FeCoB [Ima2], -1% biaxial strain in the (001) plane
functional: PET-OMat-S (machine-learned potential)
mean atomic volume: 8.8 Å3/atom

trigonal AgCu [P3m1, No. 156], -2.25% biaxial strain in the (11-20) plane
functional: PET-OMAD-S (machine-learned potential)
mean atomic volume: 14.0 Å3/atom

trigonal ordered Sn0.5Ge0.25Si0.25 [P3m1, No. 156]
functional: LDA
mean atomic volume: 26.5 Å3/atom

trigonal IrCu2 [P-3m1, No. 164]
functional: PET-OMAD-S (machine-learned potential)
mean atomic volume: 12.5 Å3/atom

orthorhombic CoFe2 [Fmmm, No. 69]
functional: PET-OMat-S (machine-learned potential)
mean atomic volume: 11.5 Å3/atom

hexagonal BaZrNi10 [P6/mmm, No. 191]
functional: PBE
mean atomic volume: 14.0 Å3/atom

AlB3N4 [P-6m2], at 4 GPa
functional: r2SCAN+D3(BJ)
mean atomic volume: 9.7 Å3/atom

vacancy-ordered double perovskite Cs2SnCl6
functional: PBEsol
mean atomic volume: 30.9 Å3/atom
experiment: volume = 30.97 Å³/atom (diffraction)

orthorhombic FeS2
functional: PBEsol
mean atomic volume: 13.2 Å3/atom
experiment: volume = 13.61 Å³/atom (diffraction)

t-Se, +3.6% biaxial strain in the (11-20) plane
functional: PBE+D3
mean atomic volume: 26.6 Å3/atom
experiment: unstrained Se (P3121): volume = 27.26 Å³/atom (diffraction)

monoclinic MnFeGaAs [P2_1, No. 4]
functional: PBEsol
mean atomic volume: 12.6 Å3/atom

InTaO2 [R-3m], at 5 GPa
functional: PBEsol
mean atomic volume: 13.5 Å3/atom